Simulation summary

PbBr2 (space group P42/mnm); PBEsol; direction-averaged optical dielectric constant 4.979; long-wavelength index of refraction (isotropic average) 2.231 [experiment: PbBr2 (Pnma): refractive index = 2.53 (white light)]
cubic RbH (space group No. 225), cell parameters taken from KH; r2SCAN; direction-averaged optical dielectric constant 2.814; long-wavelength index of refraction (isotropic average) 1.677; refractive index difference ne − no 0.000
zincblende MgTe; LDA; direction-averaged optical dielectric constant 5.618; long-wavelength index of refraction (isotropic average) 2.370; refractive index difference ne − no 0.000
tetragonal BaTiO3 (space group No. 99), (001) plane strained biaxially by +1.5%, remaining dimensions unchanged; LDA; direction-averaged optical dielectric constant 6.273; long-wavelength index of refraction (isotropic average) 2.505; refractive index difference ne − no -0.139 [experiment: unstrained BaTiO3 (P4mm): electronic permittivity = 5.76 (approximate, square of visible refractive index 2.4), size of the birefringence = 0.097 (single crystal, at 450 nm); unstrained BaTiO3 (tetragonal, P4mm): refractive index = 2.3 (mean index)]
rock-salt BaS (space group No. 225); PBEsol; direction-averaged optical dielectric constant 5.003 [experiment: electronic permittivity = 4.5 (rock-salt)]
cubic RbF (space group No. 225), uniaxially strained by +2% along [110]; PBE; direction-averaged optical dielectric constant 2.181; long-wavelength index of refraction (isotropic average) 1.477 [experiment: unstrained RbF (Fm-3m): refractive index = 1.388 (at 2000 nm); unstrained RbF (NaCl type, Fm-3m): electronic permittivity = 1.9 (infrared reflectivity oscillator fit)]
trigonal InGaAlN3 (space group No. 156); LDA (remark: doubtful); direction-averaged optical dielectric constant 6.510
rock-salt NaH; PBE+D3(BJ); direction-averaged optical dielectric constant 3.142; long-wavelength index of refraction (isotropic average) 1.772; refractive index difference ne − no 0.000 [experiment: refractive index = 1.47 (B1, at 589 nm)]
PbSi5N8 (space group R-3m); PBEsol (remark: doubtful); direction-averaged optical dielectric constant 6.320
cubic Hf5SiN8 (space group No. 216); PBE (remark: doubtful); direction-averaged optical dielectric constant 9.443; long-wavelength index of refraction (isotropic average) 3.073
spinel CdAl2O4 (space group Fd-3m); PBEsol+D3(BJ); direction-averaged optical dielectric constant 3.779; long-wavelength index of refraction (isotropic average) 1.944; refractive index difference ne − no 0.000
ScInN2 (space group P4/mmm); PBE (remark: doubtful); direction-averaged optical dielectric constant 11.65
GaN; PBE; direction-averaged optical dielectric constant 5.637; long-wavelength index of refraction (isotropic average) 2.374; refractive index difference ne − no 0.038 [experiment: electronic permittivity = 5.35 (hexagonal, 298 K), refractive index = 2.33 (wurtzite, visible range)]
ZnO; PBE+D3(BJ) (remark: doubtful); direction-averaged optical dielectric constant 5.371 [experiment: electronic permittivity = 3.72]
zinc-blende CdS (space group F-43m), -3% uniaxial strain along [001]; PBEsol (remark: doubtful); direction-averaged optical dielectric constant 6.488; long-wavelength index of refraction (isotropic average) 2.547 [experiment: unstrained CdS (hawleyite, F-43m): refractive index = 2.5 (at 589 nm); unstrained CdS (zincblende, F-43m): electronic permittivity = 5.27]
cubic K2SiF6; PBE; direction-averaged optical dielectric constant 1.910; long-wavelength index of refraction (isotropic average) 1.382; refractive index difference ne − no 0.000 [experiment: refractive index = 1.34 (at 589 nm)]